Simulation summary

LuVIn intermetallic [Fmm2] by DFT-PBEsol (remark: doubtful) -> lattice parameter c 10.63 angstrom
ordered Hg0.25Zn0.75Ba0.5Ca0.5O2 [P4/mmm], +1.6% uniaxial strain along [100] by DFT-PBEsol -> lattice parameter c 15.30 angstrom, ρ 6.071 g/cc, average nearest-neighbor distance ⟨dNN⟩ 2.132 angstrom, shortest Hg nearest-neighbour distance 2.000 angstrom, longest center-to-vertex distance in the Hg coordination polyhedron 2.000 angstrom, avg. transverse strain εT -0.548 %
SiO2 [I4_1/amd] by DFT-PBEsol (remark: doubtful) -> lattice parameter c 8.496 angstrom
copper indium oxide (CuInO2) [P4mm] by DFT-PBE (remark: doubtful) -> lattice parameter c 3.294 angstrom
InBN2 [P-6m2] by rev-vdW-DF2 (remark: doubtful) -> lattice parameter c 7.428 angstrom
bismuth scandium oxide (BiScO3) [P3m1] by DFT-PBEsol (remark: doubtful) -> lattice parameter c 5.966 angstrom
Mn3Cu3ZnAl5 intermetallic [P4mm], +1.6% uniaxial strain along [100] by DFT-PBEsol -> lattice parameter c 19.54 angstrom, ρ 6.031 g/cc, average nearest-neighbor distance ⟨dNN⟩ 2.554 angstrom, shortest Mn nearest-neighbour distance 2.543 angstrom, longest center-to-vertex distance in the Mn coordination polyhedron 2.819 angstrom, avg. transverse strain εT -0.606 %
cobalt nickel silicide (CoNiSi4) [R-3m], -1% uniaxial strain along [11-20] by DFT-PBEsol -> lattice parameter c 37.14 angstrom, ρ 5.046 g/cc, average nearest-neighbor distance ⟨dNN⟩ 2.278 angstrom, shortest Si nearest-neighbour distance 2.248 angstrom, longest center-to-vertex distance in the Si coordination polyhedron 2.676 angstrom, avg. transverse strain εT 0.305 %
lead tin niobium oxide (PbSnNb2O6) [P4/mmm], +0.8% biaxial strain in the (100) plane by DFT-PBEsol -> lattice parameter c 8.115 angstrom, ρ 7.631 g/cc, average nearest-neighbor distance ⟨dNN⟩ 2.185 angstrom, shortest Sn nearest-neighbour distance 2.849 angstrom, longest center-to-vertex distance in the Sn coordination polyhedron 2.868 angstrom, out-of-plane strain ε⊥ for the (100) orientation -0.508 %
T2-V5B2Si, -0.8% biaxial strain in the (100) plane by DFT (r2SCAN) -> lattice parameter c 10.62 angstrom, ρ 5.768 g/cc, average nearest-neighbor distance ⟨dNN⟩ 2.166 angstrom, shortest Si nearest-neighbour distance 2.441 angstrom, longest center-to-vertex distance in the Si coordination polyhedron 2.655 angstrom, out-of-plane strain ε⊥ for the (100) orientation 0.362 %; vs lab value: unstrained V5B2Si (T2, I4/mcm): a = 5.81, c = 10.79 Å (X-ray powder diffraction)
Li2PNbS6 [R3], +1% uniaxial strain along [1-100] by PBE+D3(BJ) -> lattice parameter c 17.84 angstrom, ρ 2.802 g/cc, average nearest-neighbor distance ⟨dNN⟩ 2.173 angstrom, shortest Li nearest-neighbour distance 2.396 angstrom, longest center-to-vertex distance in the Li coordination polyhedron 2.435 angstrom, avg. transverse strain εT -0.247 %
Ga2CS [P3m1] by DFT-PBEsol -> lattice parameter c 6.135 angstrom, ρ 4.686 g/cc
zirconium tantalum nitride (ZrTaN2) [P-6m2], -2.25% uniaxial strain along [11-20] by DFT-PBE -> lattice parameter c 5.609 angstrom, ρ 11.12 g/cc, average nearest-neighbor distance ⟨dNN⟩ 2.217 angstrom, shortest Zr nearest-neighbour distance 2.285 angstrom, longest center-to-vertex distance in the Zr coordination polyhedron 2.302 angstrom, avg. transverse strain εT 0.534 %
Ni2In-type Mn2Sn, +1% uniaxial strain along [1-100] by DFT-PBE (remark: doubtful) -> lattice parameter c 5.469 angstrom, average nearest-neighbor distance ⟨dNN⟩ 2.645 angstrom; vs lab value: unstrained Mn2Sn (P63/mmc): a = 4.38, c = 5.5 Å (diffraction)
CoNi3Ge2Si2 [Pmm2] by DFT (r2SCAN) -> lattice parameter c 18.94 angstrom, ρ 7.537 g/cc, average nearest-neighbor distance ⟨dNN⟩ 2.333 angstrom, shortest Ni nearest-neighbour distance 2.260 angstrom, longest center-to-vertex distance in the Ni coordination polyhedron 2.712 angstrom
CsTiICl2 [P4/mmm], -1.5% uniaxial strain along [100] by DFT-PBEsol -> lattice parameter c 5.692 angstrom, ρ 4.314 g/cc, average nearest-neighbor distance ⟨dNN⟩ 2.796 angstrom, shortest Ti nearest-neighbour distance 2.497 angstrom, longest center-to-vertex distance in the Ti coordination polyhedron 2.846 angstrom, avg. transverse strain εT 0.600 %
ordered In0.75Ga0.25As0.5Sb0.5 [R3m], -1% uniaxial strain along [11-20] by DFT-PBE -> lattice parameter c 43.83 angstrom, ρ 5.357 g/cc, average nearest-neighbor distance ⟨dNN⟩ 2.687 angstrom, shortest Ga nearest-neighbour distance 2.685 angstrom, longest center-to-vertex distance in the Ga coordination polyhedron 2.719 angstrom, avg. transverse strain εT 0.272 %
Al2SSe2 [P3m1], at 3 GPa by PBE+D3(BJ) (remark: doubtful) -> lattice parameter c 8.729 angstrom
bismuth nickel oxide (BiNiO3) [R3c], +3% biaxial strain in the (11-20) plane by DFT-PBE -> lattice parameter c 13.82 angstrom, ρ 8.625 g/cc, average nearest-neighbor distance ⟨dNN⟩ 2.050 angstrom, shortest Ni nearest-neighbour distance 1.958 angstrom, longest center-to-vertex distance in the Ni coordination polyhedron 2.064 angstrom, out-of-plane strain ε⊥ for the (11-20) orientation -2.599 %
BiCuSeO [P4/nmm], -1.6% uniaxial strain along [100] by DFT-PBE -> lattice parameter c 9.160 angstrom, ρ 8.640 g/cc, average nearest-neighbor distance ⟨dNN⟩ 2.427 angstrom, shortest Se nearest-neighbour distance 2.519 angstrom, longest center-to-vertex distance in the Se coordination polyhedron 2.533 angstrom; vs lab value: unstrained BiCuSeO (ZrCuSiAs type, P4/nmm): density = 8.9 g/cm³ (298 K, theoretical density from lattice parameters); unstrained BiCuSeO (tetragonal ZrCuSiAs type, P4/nmm): a = 3.927, c = 8.928 Å (ceramic, 300 K, powder XRD)
InScAl2N4 [P3m1], +2% biaxial strain in the (10-10) plane by DFT-PBE -> lattice parameter c 10.97 angstrom, ρ 4.225 g/cc, average nearest-neighbor distance ⟨dNN⟩ 1.987 angstrom, shortest Sc nearest-neighbour distance 2.061 angstrom, longest center-to-vertex distance in the Sc coordination polyhedron 2.176 angstrom, out-of-plane strain ε⊥ for the (10-10) orientation -1.542 %
zinc oxide (ZnO) [P6_3/mmc] by PBE+D3(BJ) (remark: doubtful) -> lattice parameter c 6.143 angstrom
SiC [P3m1], -3% biaxial strain in the (10-10) plane by DFT-PBE -> lattice parameter c 12.30 angstrom, ρ 3.318 g/cc, average nearest-neighbor distance ⟨dNN⟩ 1.859 angstrom, shortest Si nearest-neighbour distance 1.857 angstrom, longest center-to-vertex distance in the Si coordination polyhedron 1.888 angstrom, out-of-plane strain ε⊥ for the (10-10) orientation 1.097 %; vs lab value: unstrained SiC (phase not stated): density = 3.2 g/cm³ (fiber)
barium titanium tin oxide (Ba2TiSnO6) [P4/mmm], -2.4% biaxial strain in the (100) plane by DFT-PBE -> lattice parameter c 8.000 angstrom, ρ 6.615 g/cc, average nearest-neighbor distance ⟨dNN⟩ 2.159 angstrom, shortest Ba nearest-neighbour distance 2.795 angstrom, longest center-to-vertex distance in the Ba coordination polyhedron 2.938 angstrom, out-of-plane strain ε⊥ for the (100) orientation 1.791 %